Crystal; Symmetry; System; Functional; Remark; Result; observed
PdPtCu2; P4/mmm; -; HSE06; doubtful: the average over energy may be far from the value at the Fermi level itself, and can even change the other way; density of states within about 0.4 eV of the Fermi energy 0.617 states/eV per atom; -
trigonal La2PbI2; #164; ultrathin sheet, 1 layer; optB86b-vdW; -; heat of formation -1.29 eV per atom; -
monoclinic VPtSe4; #12; ultrathin sheet, 2 layers; r²SCAN+D3(BJ); -; highest spin moment of any atom 1.288 μB; -
monoclinic Cs2NH5; #8; neutral missing hydrogen atom (VH) (site 1 of 4), 32-atom cell; mBEEF; -; "total magnetization of the cell 1 μB; highest spin moment of any atom 0.039 μB"; -
(110)-oriented monoclinic BaLa8Ir4 surface; #12; 12.3 Å film; vdW-DF2; -; electron work function 1.87 eV; -
Sc5Pd4Ge6; C2/m; neutral Pd vacancy, 30-atom cell, from the pure elements; r²SCAN; -; defect formation energy 2.02 eV; -
L12 TaCo3; #221; -; AM05; -; density of states within about 0.4 eV of the Fermi energy 1.101 states/eV per atom; -
YSc4InN6; P3m1; neutral N vacancy (site 6 of 6), 36-atom cell, from the pure elements; PBEsol; -; defect formation energy 1.65 eV; -
Nb2VMo; F-43m; neutral Mo-on-Nb antisite (next to 4 Mo and 4 Nb), 32-atom cell; HSE06; -; density of states within about 0.4 eV of the Fermi energy 0.940 states/eV per atom; -
CoPTe; P21/c; (110) surface, 12.2 Å film; BLYP; doubtful: it includes the strain energy of another functional's geometry; surface energy σ 0.57 J m⁻²; -
hexagonal Ni2Ge; #194; molybdenum replacing germanium (MoGe), 16.7% Mo; r²SCAN; -; density of states within about 0.4 eV of the Fermi energy 0.608 states/eV per atom; -
Pd9Ni2Te; P4/mmm; Pt substituting for Pd (site 2 of 4), 1 in 18; SOGGA11; -; "density of states within about 0.4 eV of the Fermi energy 1.419 states/eV per atom; spin polarization near the Fermi level -27.60 %; total magnetization of the cell 4.89 μB; highest spin moment of any atom 0.717 μB"; -
triclinic Cr2Ta2C3; #2; neutral interstitial helium atom (He_i), 35-atom cell, from the pure elements; HSE06; doubtful: it includes the strain energy of another functional's geometry; defect formation energy 3.64 eV; -
TaNb2MoW2; C2/m; -; r²SCAN; -; "ρ 13.72 g/cc; mean nearest-neighbor separation 2.771 Å; cell parameter a 5.585 Å; b 9.072 Å; unit cell dimension c 8.390 Å; lattice parameter β (conventional cell) 109.0 deg"; -
hexagonal NbNiSn; #194; -; PBEsol; -; density of states within about 0.4 eV of the Fermi energy 0.861 states/eV per atom; -
(0001)-oriented trigonal SnTe2 surface; #164; 5.7 Å film; HISS; doubtful; electron affinity χ 5.60 eV; -
trigonal Pd2In3; #164; manganese replacing palladium (MnPd), 1 in 12; PBEsol; doubtful; "density of states within about 0.4 eV of the Fermi energy 0.363 states/eV per atom; spin polarization near the Fermi level -10.73 %"; -
(11-20)-oriented hexagonal Sc2SnN surface; #194; 8.2 Å film; LDA; -; electron work function 3.42 eV; -
rhombohedral MnZnTi2O6; #146; -; r²SCAN; -; "cell parameter a 5.098 Å; unit cell dimension c 14.04 Å"; -
tetragonal Sc2AgAl2; #127; neutral silver-on-scandium antisite defect (AgSc), 30-atom cell; PBEsol; -; density of states within about 0.4 eV of the Fermi energy 0.688 states/eV per atom; -
(110)-oriented tetragonal WPt5Zn4 surface; #123; 3.9 Å film; HSE06; -; electron work function 4.78 eV; -
trigonal Hf2CoCu3Al2; #156; neutral missing hafnium atom (VHf) (8-fold site), 32-atom cell; OFR2; -; density of states within about 0.4 eV of the Fermi energy 0.544 states/eV per atom; -
(10-10)-oriented hexagonal Zr3Ti3Ge2Si surface; #189; 18.2 Å film; r²SCAN; -; surface energy σ 2.25 J m⁻²; -
CoCu2; I4/mmm; (001) surface, 5.5 Å film; PET-OMat-S (machine-learned potential); -; surface energy σ 1.60 J m⁻²; -
(010)-oriented monoclinic Ba6PtS5 surface; #12; 6.7 Å film; HSE06; -; surface energy σ 0.77 J m⁻²; -
(100)-oriented tetragonal ZrTaAg surface; #129; 6.8 Å film; EAM (force field); -; surface energy σ 1.73 J m⁻²; -
orthorhombic Sr2Sn; #62; -; r²SCAN+D3(BJ); -; volume 37.5 Å^3/atom; volume 37.94 Å³/atom (diffraction)
Ag2Cu2TeO6; -; (010)-oriented film, about 9 Å thick (on the ordered crystal's own axes); HSE06; not the ground state; ionization potential 5.72 eV; -
monoclinic Mg3S2Se; #9; neutral missing sulfur atom (VS) (site 2 of 2), 48-atom cell; HSE06; -; "calculated largest Eg near the Fermi energy 2.820 eV; calculated energy of the lowest unoccupied state relative to the highest occupied state 2.820 eV"; -
famatinite Cu3SbS4; #121; manganese replacing copper (MnCu) (site 1 of 2), 1 in 12; PBEsol+DMFT; -; "largest paramagnetic-state d-shell local moment at long times 4.300 μB; max. d-shell μ_inst 4.360 μB"; -
orthorhombic Sc2InN3; #47; neutral missing indium atom (VIn), 24-atom cell, from the pure elements; SOGGA11; -; defect formation energy 5.86 eV; -
CaGeO3 wollastonite; P-1; Mn substituting for Ge (site 2 of 3), 1 in 6; r²SCAN; -; "calculated largest Eg near the Fermi energy 1.146 eV; calculated energy of the lowest unoccupied state relative to the highest occupied state 1.146 eV"; -